First-principles data

In experiments on In (I4/mmm), the volume is 26.02 Å³/atom (diffraction). HSE06 hybrid DFT predicts that hcp In (space group P63/mmc) has an average volume per atom of 26.9 Å³ per atom.

DFT (PBEsol) predicts that monoclinic ordered InSb0.25P0.75 (space group Cm, no. 8) has an average volume per atom of 27.5 Å³ per atom.

MACE-MPA-0 (machine-learned potential) predicts that cubic ScZrSi4 (space group F-43m, no. 216) has a VRH shear modulus G of 22.16 GPa, a Young's modulus (Voigt–Reuss–Hill average) of 62.23 GPa, a single-crystal elastic constant C11 of 136.7 GPa, a single-crystal elastic constant C12 of 94.03 GPa, a single-crystal elastic constant C44 of 22.74 GPa and a Poisson's ratio (Hill) of 0.404.

DFT (PBEsol) gives hexagonal HfNbCAl (space group P63mc, no. 186) an electrical resistivity at 300 K of 17.8 μΩ·cm.

HSE06 hybrid DFT predicts that Li3Au4Zn (space group P4/mmm) (remark: doubtful: it includes the strain energy of another functional's geometry) has a heat of formation of -0.45 eV atom⁻¹.

HSE06 hybrid DFT predicts that orthorhombic BaNiO2 (space group Cmcm, no. 63) (shear strain of +3.6% between the [001] and [010] directions) (remark: without LO-TO splitting) has an ω_max(Γ) of 611 cm-1.

DFT (PBEsol) gives monoclinic Fe6CoNi2Pd3 (space group C2/m, no. 12) a bulk modulus K of 207 GPa.

r2SCAN+D3(BJ) predicts that rhombohedral ordered AlP0.5As0.25Sb0.25 (space group R3m, no. 160) has a hole effective mass (harmonic mean over directions) of 0.285 m₀.

r2SCAN+rVV10 predicts that trigonal SnPtS2Te2 (space group P3m1, no. 156) (remark: doubtful: it relaxed to a cell whose proportions differ from the given one's by over 8%) has an average volume per atom of 25.4 Å³ per atom.

HSE06 hybrid DFT predicts that trigonal ordered PbHg0.5Zn0.5S2 (space group P3m1, no. 156) (lattice fixed to that of Cd2HgZnS4) has a theoretical lowest direct bandgap of 1.551 eV.

DFT-LDA predicts that tetragonal Sr2SeF2 (space group I4/mmm, no. 139) has a frequency of the lowest Γ-point optical mode (negative values denote imaginary frequencies) of 100.4 cm-1.

HSE06 hybrid DFT gives delafossite YCuO2 (space group R-3m, no. 166) (-2% uniaxial deformation along [11-20]) a theoretical lowest direct bandgap of 4.017 eV.

DFT-LDA gives hexagonal ordered CaCuAs0.5Sb0.5 (space group P-6m2, no. 187) ((10-10) biaxial strain, ε = +2.4%) (remark: without LO-TO splitting) an ω_max(Γ) of 246 cm-1.

vdW-DF3-opt2 gives monoclinic Y5N (space group C2/m, no. 12) a N(E) within ~0.4 eV of EF of 1.085 states/eV per atom.

Experiment gives unstrained InNbO4 (P2/c) a highest zone-centre phonon of 817 cm⁻¹ (powder, Raman spectroscopy). DFT (PBEsol) predicts that InNbO4 (space group P2/c) (+4.5% shear strain between [100] and [010]) (remark: without LO-TO splitting) has an ω_max(Γ) of 793 cm-1.

PET-OMAD-S (machine-learned potential) predicts that tetragonal Mg2Y3Sc (space group P4/mmm, no. 123) has a frequency of the lowest Γ-point optical mode (negative values denote imaginary frequencies) of 79.94 cm-1.

HSE12s gives Ti2B (space group R3m) a theoretical Eg of 0.00 eV.

LC-ωPBE gives cubic BaSrPb (space group F-43m, no. 216) an average volume per atom of 46.3 Å³ per atom.

PET-OMat-S (machine-learned potential) predicts that hexagonal WSn (space group P6/mmm, no. 191) has an average volume per atom of 21.7 Å³ per atom.

DFT (PBEsol) predicts that monoclinic CdZn5SSe5 (space group Cm, no. 8) has a unit cell dimension a of 14.86 Å, a cell length b of 3.987 Å, a length of lattice vector c of 9.546 Å, a mass density of 5.283 g/cm³, an average nearest-neighbor distance ⟨dNN⟩ of 2.415 Å and a lattice angle β of the conventional cell of 105.7 degrees.

DFT (PBEsol) gives rhombohedral Rb4HgP2 (space group R-3m, no. 166) (remark: without LO-TO splitting) an ω_max(Γ) of 323 cm-1.

PET-OMat-S (machine-learned potential) gives WMn2Pt (space group P4/mmm) a frequency of the lowest Γ-point optical mode (negative values denote imaginary frequencies) of 100.8 cm-1.

r2SCAN meta-GGA predicts that monoclinic Ga3AlPN3 (space group Pm, no. 6) (+0.8% uniaxial deformation along [100]) has a frequency of the lowest Γ-point optical mode (negative values denote imaginary frequencies) of 101.2 cm-1.

SevenNet-0 (machine-learned potential) predicts that tetragonal Rb2CdF2Br2 (space group I4/mmm, no. 139) (lattice fixed to that of Rb2CdF2Cl2) (remark: without LO-TO splitting) has an ω_max(Γ) of 294 cm-1.